At the r2SCAN meta-GGA level, Ba4Rh6O19 (No. 197) (remark: the magnetic order is undecided) shows a maximum local moment m_max of 0.81 μ_B, a magnetic polarization J of 0.34 T, a magnitude of the spin polarisation P at the Fermi energy of 100 % and a ferromagnetic stabilization energy relative to the lowest competing magnetic order of -1 meV per magnetic atom. According to r2SCAN meta-GGA, La-123 (Ba2LaCu3O7) has a maximum local moment m_max of 0.43 μ_B, a magnetic polarization J of 0.00 T, a magnitude of the spin polarisation P at the Fermi energy of 0.00 % and a ferromagnetic stabilization energy relative to the lowest competing magnetic order of -28 meV per magnetic atom. According to r2SCAN meta-GGA, Mn5SiB2 (No. 140) has a maximum local moment m_max of 2.39 μ_B, a magnetic polarization J of 1.39 T, a magnitude of the spin polarisation P at the Fermi energy of 44 % and a ferromagnetic stabilization energy relative to the lowest competing magnetic order of 56 meV per magnetic atom. In experiments on it, the saturation moment per atom is 0.7664 μB (polycrystal, 5 K, SQUID magnetometry). According to r2SCAN+U, CrB4O6N (P63mc) has a maximum local moment m_max of 2.40 μ_B, a magnetic polarization J of 0.00 T and a ferromagnetic stabilization energy relative to the lowest competing magnetic order of -6 meV per magnetic atom. According to r2SCAN meta-GGA, MnFe3Si4 (No. 146) has a maximum local moment m_max of 2.23 μ_B, a magnetic polarization J of 0.68 T, a magnitude of the spin polarisation P at the Fermi energy of 80 % and a ferromagnetic stabilization energy relative to the lowest competing magnetic order of 12 meV per magnetic atom. According to r2SCAN meta-GGA, AgUS3 (No. 161) has a maximum local moment m_max of 1.26 μ_B, a magnetic polarization J of 0.00 T and a ferromagnetic stabilization energy relative to the lowest competing magnetic order of -9 meV per magnetic atom. At the r2SCAN meta-GGA level, Cs4Pt (No. 63) (remark: the magnetic order is undecided) shows a maximum local moment m_max of 0.02 μ_B, a magnetic polarization J of 0.01 T and a magnitude of the spin polarisation P at the Fermi energy of 7 %. At the r2SCAN+U level, TiV2O6 (No. 31) shows a maximum local moment m_max of 0.79 μ_B, a magnetic polarization J of 0.26 T and a ferromagnetic stabilization energy relative to the lowest competing magnetic order of 7.1 meV per magnetic atom.